Simulation summary

SevenNet-l3i5 (machine-learned potential) predicts that intermetallic CoAg (#156) has a cell volume per atom of 14 Å^3/atom.
GGA-PBE predicts that CdMn3Se4 (cadmium manganese selenide) (#156) (+2.4% biaxial strain in the (0001) plane) has a strain component in the direction normal to (0001) of -2.520 %.
PBE+D3(BJ) predicts that HfPtSe4 (hafnium platinum selenide) (#10) (remark: without LO-TO splitting) has a maximum zone-center phonon frequency (no LO-TO splitting) of 224 cm-1.
GGA-PBEsol predicts that anti-CdCl2-type cesium monoxide (-3.6% biaxial strain in the (0001) plane, other dimensions held) has an effective mass of electrons of 0.35 m0.
GGA-PBE predicts that intermetallic Ni4AgCuSn2 (#123) (-0.5% uniaxial strain along [100]) has a cell volume per atom of 14 Å^3/atom.
As measured, Al2O3 (R-3c) has a volume of 8.47 Å³/atom (diffraction). MACE-MPA-0 (machine-learned potential) predicts that alpha-Al2O3 (R-3c) has a cell volume per atom of 9 Å^3/atom.
In experiments on Fe3Pt (Pm-3m), a = 3.73 Å (L1_2 cubic). GGA-PBE gives L12-ordered Fe3Pt a cell parameter a of 3.735 Å, a mass per unit volume of 11.55 g/cm^3 and an avg. NN distance rNN of 2.641 Å.
r²SCANh gives La2GaAlO6 (lanthanum gallium aluminum oxide) (#123) a computed minimum direct energy gap of 4.944 eV.